DFT results

MnSb2O6 (space group P-31m) / r2SCAN+U / site magnetic moment (max.): 4.37 μ_B / spontaneous magnetization: 0.00 T / energy change from FM to the most stable non-FM ordering: -4 meV per magnetic atom; vs measured: saturation moment per atom 0.5444 μB (powder, in a saturating field, 2.4 K, pulsed-field magnetisation up to 25 T); MnSb2O6 (trigonal chiral P321): ordered moment 4.6 μB (for Mn, 2.6 K, neutron powder diffraction)
trigonal CuAg<sub>18</sub>N<sub>6</sub>Se<sub>5</sub>O<sub>18</sub>(10-11) surface (space group P3, no. 143) / r2SCAN meta-GGA / specific surface energy: 0.44 J/m²
monoclinic Zr<sub>5</sub>Se<sub>8</sub> (space group C2/m, no. 12) / r2SCAN meta-GGA / D<sub>calc</sub>: 5.70 g/cm³ / formation energy ΔE<sub>cp</sub> relative to the most competing phases: 9 meV per atom / cohesive energy: 5.32 eV/atom / electronic DOS g(E<sub>F</sub>): 0.38 per eV per atom
Zr2Ge (space group I4/mcm), (211) surface / DFT-LDA / specific surface energy: 2.12 J/m²
orthorhombic NbAgRb<sub>2</sub>Se<sub>4</sub> (space group Fddd, no. 70) / r2SCAN+rVV10 / static relative permittivity ε<sub>r</sub> screening a point charge: 7.0
orthorhombic ordered Cd<sub>0.75</sub>Zn<sub>0.25</sub>O (space group Pmn2<sub>1</sub>, no. 31) / HSE06 hybrid DFT / computed minimum direct band gap: 1.30 eV; vs measured: Cd0.75Zn0.25O (alloy, Fm-3m): optical gap 2.8 eV
half-Heusler BiCoHf(110) surface / r2SCAN meta-GGA / oxygen adsorption energy calculated with the r²SCAN functional: -2.412 eV
hexagonal MnK<sub>6</sub>Te<sub>4</sub> (space group P6<sub>3</sub>mc, no. 186) / r2SCAN+rVV10 / formation energy: -1.16 eV/atom
Pd4B (space group C2/c), (010) surface / r2SCAN meta-GGA / work function Φ: 4.44 eV
orthorhombic GeSCl<sub>2</sub> (space group Pnna, no. 52) / r2SCAN+rVV10 / formation energy: -0.86 eV/atom
triclinic W<sub>7</sub>NiY<sub>16</sub>O<sub>48</sub> (space group P1, no. 1) / r2SCAN meta-GGA / modulus of rigidity (G): 65 GPa / Young's modulus (Y): 170 GPa
CaCu (space group Cmcm), (010) surface / r2SCAN meta-GGA / specific surface energy: 0.51 J/m²
tetragonal CaGeN (space group P4/nmm, no. 129) / HSE06 hybrid DFT / computed VBM–CBM gap: 0.00 eV
orthorhombic WVCsO<sub>6</sub> (space group Imma, no. 74) / r2SCAN meta-GGA / D<sub>calc</sub>: 6.00 g/cm³ / formation energy ΔE<sub>cp</sub> relative to the most competing phases: 40 meV per atom / cohesive energy: 5.79 eV/atom
Ta7S12 (space group C2/m) / r2SCAN+rVV10 / modulus of rigidity (G): 38 GPa / Young's modulus (Y): 97 GPa
trigonal UCr<sub>2</sub>O<sub>6</sub>(10-11) surface (space group P-31m, no. 162) / r2SCAN+rVV10 (remark: about 0.8 eV more on a face of like energy) / semilocal EA: 4.92 eV / semi-local DFT ionization potential (IP): 5.81 eV